First-principles data

formula, symmetry, system, method, result, experiment
gamma-titanium aluminide, "P4/mmm, no. 123", -, r2SCAN+SOC, formation energy per atom -0.45 eV/atom, formation enthalpy -72.7 kJ/mol
boron monoselenide, -, two-dimensional structure, HSE06+D3, computed VBM–CBM gap 3.52 eV, -